Within r2SCAN, D023 ZrAl₃ is found to have a lattice parameter a of 4.001 angstrom and a lattice parameter c of 17.230 angstrom. In the lab, it shows a = 4.009, c = 17.261 Å (diffraction).
Cu3N in Pm-3m was studied in RPBE, where its lattice parameter a equals 3.871 angstrom. In the lab, it shows a = 3.81 Å (D0_9).
Within PBE+D3, K₃B₆O₁₀Cl in R3m, No. 160 is found to have a lattice parameter a of 10.110 angstrom and a lattice parameter c of 8.893 angstrom. Measurements on K3B6O10Cl (R3m) find a = 10.062, c = 8.836 Å (X-ray diffraction).
PbVO₃Cl in Pnma, No. 62 was studied in optB86b-vdW, where its lattice parameter a equals 10.073 angstrom, its b lattice parameter equals 5.274 angstrom and its lattice parameter c equals 7.150 angstrom. As measured, it has a = 10.03, b = 5.273, c = 7.173 Å (295 K, powder X-ray diffraction, on the paper's own axes).
greenockite (CdS) was studied in r2SCAN, where its lattice parameter a equals 4.162 angstrom and its lattice parameter c equals 6.760 angstrom. Experiment gives it a = 4.135, c = 6.749 Å (wurtzite, 298 K).
Within r²SCAN+D4, RbFeMo₂O₈ in P3̄m1, No. 164 is found to have a lattice parameter a of 5.689 angstrom and a lattice parameter c of 7.369 angstrom. Measurements on it find a = 5.69, c = 7.48 Å.
pyrite-type OsSe₂ was studied in r²SCAN-L, where its lattice parameter a equals 6.015 angstrom. Experiment gives it a = 5.945 Å (pyrite type).
B2 CoAl was studied in r²SCAN+rVV10, where its lattice parameter a equals 2.828 angstrom. In experiments on CoAl (Pm-3m), a = 2.863 Å (B2).
Sr2CaWO6 in P21/c was studied in SCAN, where its lattice parameter a equals 5.732 angstrom, its b lattice parameter equals 5.864 angstrom, its lattice parameter c equals 9.978 angstrom and its interaxial angle β equals 125.12 °. When it is measured, a = 5.77, b = 5.854 Å (powder X-ray diffraction, on the paper's own axes).
BaHgS₂ in Pmc2₁, No. 26 was studied in RPBE, where its lattice parameter a equals 4.340 angstrom, its b lattice parameter equals 14.882 angstrom and its lattice parameter c equals 7.573 angstrom. Experimentally, it has a = 4.217, b = 14.409, c = 7.335 Å (296 K, diffraction, on the paper's own axes).
Within PBE0, rocksalt AgF in Fm3̄m, No. 225 is found to have a lattice parameter a of 4.992 angstrom. When it is measured, a = 4.93 Å (NaCl type).
cubanite (CuFe₂S₃) was studied in optB88-vdW, where its lattice parameter a equals 6.231 angstrom, its b lattice parameter equals 10.942 angstrom and its lattice parameter c equals 6.337 angstrom. In experiments on it, a = 6.23, b = 11.12, c = 6.46 Å (diffraction, on the paper's own axes).
orthorhombic BeSiN₂ was studied in vdW-DF3-opt2, where its lattice parameter a equals 4.983 angstrom, its b lattice parameter equals 5.752 angstrom and its lattice parameter c equals 4.687 angstrom. Experimentally, BeSiN2 (Pna21) has a = 2.869, c = 4.668 Å (mean value; basic cell, superstructure ignored, on the paper's own axes).
strontianite (SrCO₃) in Pnma, No. 62 was studied in RPBE, where its lattice parameter a equals 6.341 angstrom, its b lattice parameter equals 5.224 angstrom and its lattice parameter c equals 8.580 angstrom. In experiments on it, a = 6.027, b = 5.107, c = 8.414 Å (diffraction, on the paper's own axes).
Tl6SI4 in P4/mnc was studied in PBE, where its lattice parameter a equals 9.560 angstrom and its lattice parameter c equals 9.957 angstrom. When Tl6SI4 (P4/mnc) is measured, a = 9.176, c = 9.588 Å (293 K, diffraction).
Within revPBE, SrFe2As2 in I4/mmm is found to have a lattice parameter a of 3.989 angstrom and a lattice parameter c of 12.345 angstrom. Experiment gives SrFe2As2 (I4/mmm) a = 3.929, c = 12.317 Å.
BiVO2(SeO3)2 in P21/c was studied in rVV10, where its lattice parameter a equals 6.856 angstrom, its b lattice parameter equals 7.223 angstrom, its lattice parameter c equals 27.416 angstrom and its interaxial angle β equals 90.40 °.
K3CdB5O10 in P21/c was studied in optB88-vdW, where its lattice parameter a equals 7.519 angstrom, its b lattice parameter equals 18.801 angstrom, its lattice parameter c equals 8.390 angstrom and its interaxial angle β equals 120.28 °.
Within revPBE+D3, Na in Im3̄m, No. 229 is found to have a lattice parameter a of 4.072 angstrom. When Na (Im-3m) is measured, a = 4.291 Å (bcc, 293 K).
Tl4Ta2S11 in P-1 was studied in vdW-DF-cx, where its lattice parameter a equals 7.673 angstrom, its b lattice parameter equals 8.806 angstrom, its lattice parameter c equals 13.177 angstrom, its unit-cell parameter α equals 73.22 °, its interaxial angle β equals 88.60 ° and its unit-cell parameter γ equals 85.91 °.
Within BLYP, NaBO₂ in R3̄c, No. 167 is found to have a lattice parameter a of 12.019 angstrom and a lattice parameter c of 6.731 angstrom. In the lab, it shows a = 11.925, c = 6.439 Å (X-ray diffraction).
NiAs-type AuSn was studied in BEEF-vdW, where its lattice parameter a equals 4.460 angstrom and its lattice parameter c equals 5.781 angstrom. When it is measured, a = 4.31, c = 5.5 Å (NiAs type, composition may deviate from nominal).
Within vdW-DF2, BaMgF₄ in Cmc2₁, No. 36 is found to have a lattice parameter a of 4.204 angstrom, a b lattice parameter of 14.821 angstrom and a lattice parameter c of 5.950 angstrom. When it is measured, a = 4.127, b = 14.514, c = 5.82 Å (250 K, diffraction, on the paper's own axes).
Within r2SCAN, Na₂Be₄(B₂O₅)(BO₃)₂ in P1, No. 1 is found to have a lattice parameter a of 8.833 angstrom, a b lattice parameter of 12.730 angstrom, a lattice parameter c of 15.227 angstrom, a unit-cell parameter α of 90.00 °, an interaxial angle β of 89.98 ° and a unit-cell parameter γ of 69.61 °.
Within OFR2, Tl₃TaS₄ in I4̄3m, No. 217 is found to have a lattice parameter a of 7.639 angstrom. In the lab, it shows a = 7.67 Å (diffraction).
CeB₆ in Pm3̄m, No. 221 was studied in PBE, where its lattice parameter a equals 4.118 angstrom. In the lab, it shows a = 4.14 Å (CaB6 type (D21)).
Within PBE, half-Heusler ErPdBi is found to have a lattice parameter a of 6.691 angstrom. In experiments on ErPdBi (F-43m), a = 6.595 Å (300 K, powder X-ray diffraction).
wurtzite-stannite Cu₂CdSiS₄ was studied in revTPSS, where its lattice parameter a equals 7.627 angstrom, its b lattice parameter equals 6.426 angstrom and its lattice parameter c equals 6.245 angstrom. In experiments on it, a = 7.609, b = 6.481, c = 6.249 Å (single crystal, 296 K, single-crystal XRD, on the paper's own axes).
Within r2SCAN, B2 YMg in Pm-3m is found to have a lattice parameter a of 3.813 angstrom. Measurements on YMg (Pm-3m) find a = 3.796 Å (experiment quoted from Pearson's Handbook).
Cu2ZnSnS4 in I-4 was studied in rev-vdW-DF2, where its lattice parameter a equals 5.438 angstrom and its lattice parameter c equals 10.871 angstrom. Experimentally, Cu2ZnSnS4 (I-4) has a = 5.434, c = 10.856 Å (single crystal, stoichiometric).
argyrodite-type Ag₇AsS₆ was studied in rVV10, where its lattice parameter a equals 10.632 angstrom. Measurements on it find a = 10.475 Å (diffraction).
Within BEEF-vdW, Cs2Ba3(P2O7)2 in P212121 is found to have a lattice parameter a of 9.110 angstrom, a b lattice parameter of 9.881 angstrom and a lattice parameter c of 19.078 angstrom. Experimentally, Cs2Ba3(P2O7)2 (P212121) has a = 9.017, b = 9.606, c = 18.689 Å (296 K, diffraction, on the paper's own axes).